Computed values

According to HSE06+D3(BJ), Sn2GeS3Se3 [P3m1] (remark: without LO-TO splitting) has a highest zone-center phonon of 360 cm-1.
According to HSE06, La2CrCoO6 [R-3] has a calculated band gap of 1.88 eV.
According to HSE06, InGaB2N4 [Amm2] (+1.2% uniaxial strain parallel to [010]) has a calculated band gap of 3.16 eV.
At the HSE06 level, L12 Pt3Ag [Pm-3m] (+1.6% uniaxial strain along [001], other dimensions held) shows a calculated band gap of 0.00 eV.
At the PET-OMat-S (machine-learned potential) level, Cs2KCo3Se6 [C2/m] shows a transverse speed of sound in a polycrystal of 2.070 km/s and an elastic Debye temperature of 239.4 K.
At the optPBE-vdW level, MnCoSi2 [P4/mmm] shows a density of states within about 0.4 eV of the Fermi level of 0.402 states/eV per atom.
At the AM05 level, Mg3BN3 [P4/mmm] (started as P4/mmm) shows a volume of 10.7 Å³/atom. As measured, Mg3BN3 (P63/mmc) has a volume of 12.46 Å³/atom (diffraction).
At the AM05 level, beta-Li3Sb ([110]–[001] shear strain: +3.6%) (remark: without LO-TO splitting) shows a highest zone-center phonon of 394 cm-1.
According to r2SCAN+rVV10, H4GeNCl3 [R3] (at 0.5 GPa) has a volume of 16.6 Å³/atom.
According to PBEsol, HfAu5Al [P4/mmm] has a density of states within about 0.2 eV of the Fermi level of 0.483 states/eV per atom, a shear modulus (Hill average) of 28.88 GPa, a Young's modulus (Hill average) of 81.36 GPa, an elastic constant C11 of 177.3 GPa, an elastic constant C12 of 130.3 GPa and an elastic constant C13 of 133.2 GPa.
According to r2SCAN+rVV10, Sn2Sb2Te5 [P-3m1] has an electron effective mass of 0.09 m_e.
At the r²SCAN level, Ga3N2As [P3m1] shows a lowest optical phonon at the zone centre (negative if imaginary) of 70.86 cm⁻¹.